| crystal | space group | case | theory | result | experiment |
|---|---|---|---|---|---|
| MgZn7O8 | P3m1, no. 156 | - | PBEsol | lattice constant a 3.238 Å; lattice constant c 20.78 Å; density 5.368 g/cm³; mean distance to the nearest neighbour 1.969 Å | - |
| In6P5Sb | Cm, no. 8 | +1% axial strain in the [100] direction | PBEsol | lattice constant a 18.62 Å; lattice constant b 4.210 Å; lattice constant c 8.453 Å; density 4.973 g/cm³; mean distance to the nearest neighbour 2.568 Å; shortest distance from P to its first shell of neighbours 2.539 Å | - |
| lautite (CuAsS) | Pnma, no. 62 | -0.5% (010) biaxial strain | r2SCAN | lattice constant a 11.28 Å; lattice constant b 3.786 Å; lattice constant c 5.382 Å; density 4.928 g/cm³; mean distance to the nearest neighbour 2.265 Å; shortest distance from S to its first shell of neighbours 2.262 Å | CuAsS (Pnma): a = 11.347, b = 3.753, c = 5.453 Å (298 K, diffraction, on the paper's own axes); unstrained CuAsS (lautite, Pna21): density 4.878 g/cm³ (from X-ray cell) |
| GeS | - | sheet, +2.4% uniaxial strain in its plane, at right angles to a shortest lattice vector | PBEsol | lattice constant a 3.688 Å; mean distance to the nearest neighbour 2.380 Å; height between the outermost atoms 2.450 Å; shortest distance from S to its first shell of neighbours 2.380 Å; longest distance from S to its first shell of neighbours 2.485 Å; transverse strain in the plane -1.242 % | - |